{"compound": "Rb₂NaNF₆", "space_group": "Fm3̄m, No. 225", "system": "same cell size and shape as Cs₂NaNF₆", "method": "AK13", "computed minimum direct band gap [eV]": 3.397}
{"compound": "kesterite Cu₂ZnSnSe₄", "space_group": "I4̄, No. 82", "measured": "band gap = 1.0 eV", "method": "r2SCAN0", "computed minimum direct band gap [eV]": 1.606}
{"compound": "Ba₂Cd₂As₂O", "space_group": "I4/mmm, No. 139", "method": "HSE", "remark": "doubtful", "computed minimum direct band gap [eV]": 0.342}
{"compound": "CsSnI₃", "space_group": "Cmcm, No. 63", "method": "evGW@r2SCAN", "computed minimum direct band gap [eV]": 3.251}